Computed values

Compound & Space group & System & experimental value & Theory & Result \\
\hline
Cd$_{3}$HgS$_{2}$Te$_{2}$ & No. 156 & under uniaxial strain of +2% in the [0001] direction & - & MACE-MPA-0 (machine-learned potential) & lowest ω$_{opt}$(Γ) (< 0 if imaginary) 23.58 cm-1 \\
BaMnGa$_{2}$Ge & No. 123 & biaxially strained by +2.4% in the (100) plane & - & MACE-MPA-0 (machine-learned potential) & lowest ω$_{opt}$(Γ) (< 0 if imaginary) 45.40 cm-1 \\
InAlTe3 & Cmc21 & - & - & HSE06+D3(BJ) & ΔH$_{f}$ -0.40 eV per atom \\
AlN & No. 136 & under uniaxial strain of -1.5% in the [110] direction & unstrained AlN (P63mc): volume 10.43 Å³/atom (diffraction) & PBEsol+D3(BJ) & cell volume per atom 10.7 Å3/atom \\